Calculated properties

With LAK, we obtain for PbGeSSe (space group P4/mmm) (on the lattice of PbSnSSe) a calculated minimum direct energy gap of 0.404 eV. Calculations on AuPd3Sn2 (space group P-3m1) (-2% [1-100] uniaxial strain) with PBEsol yield a mean lateral strain ε_lat of 0.866 %. With MACE-MPA-0+D3(BJ) (machine-learned potential), we obtain for InKO6TaY (space group P4mm) a cell volume per atom of 13.5 Å³/atom. Calculations on TiZr2Al (space group R-3m) (+1.6% uniaxial strain along [11-20]) with SevenNet-0 (machine-learned potential) yield an E_strain of -0.114 meV/atom and a σ (uniaxial, tension positive) of -0.111 GPa. Calculations on MnNa2O4Sn (space group Pmn21) with PBE+U yield a cell volume per atom of 15.8 Å³/atom. With MACE-MPA-0 (machine-learned potential), we obtain for ordered Ga0.5Al0.5BN2 (space group Cm) a cell volume per atom of 8.4 Å³/atom. Calculations on ordered PdGe0.25Si0.75 (space group Pm) with PET-OMat-S (machine-learned potential) yield a bulk modulus K of 137 GPa. Calculations on CO6Si2 (space group C222) with revPBE (remark: doubtful: it includes the strain energy of another functional's geometry) yield an E_f of -1.91 eV atom⁻¹. With PBE+D3(BJ), we obtain for CdZnNBr (space group R3m) (on the lattice of MgZnNBr) an average distance from each atom to its closest neighbor of 2.321 Å and an average Cd-site bond length (3 nearest neighbors) of 2.356 Å. Calculations on ordered Cd0.25Zn0.75S0.75Se0.25 (space group P3m1) with r2SCAN yield a CBM effective mass of 0.17 m_0. Calculations on HfN2Ta (space group P-6m2) with SevenNet-0 (machine-learned potential) yield a cell volume per atom of 11.1 Å³/atom. Calculations on Cs3BiCl6 (cesium hexachlorobismuthate(III)) (space group Fm-3m) with r2SCAN yield a cell volume per atom of 41.7 Å³/atom. Experimentally, Cs3BiCl6 (C2/c) has a volume of 36.04 Å³/atom (diffraction). Calculations on Ag2Ni (space group Immm) with LDA yield a DOS within ~0.2 eV of E_F of 0.591 states/eV per atom and an average Fermi velocity of 4.789 10⁵ m/s. With PBEsol, we obtain for AsIn2N (space group P3m1) (remark: without LO-TO splitting) a top zone-centre optical mode of 474 cm⁻¹. Calculations on ordered GaTe0.125Se0.875 (space group P3m1) (ε_biax = -2.4% in the (0001) plane) with PBE+D3(BJ) yield an ε_⊥ (normal to the (0001) plane) of 1.407 %. With GW (G0W0 from PBE), we obtain for ordered Si0.5Ge0.5 (space group R3m) a calculated band gap E_g of 0.89 eV. As measured, Si0.5Ge0.5 (alloy, amorphous) has an optical gap of 1.43 eV (film, hydrogenated a-Si,Ge:H, about 50 at.% Ge, magnetron sputtered, Tauc plot).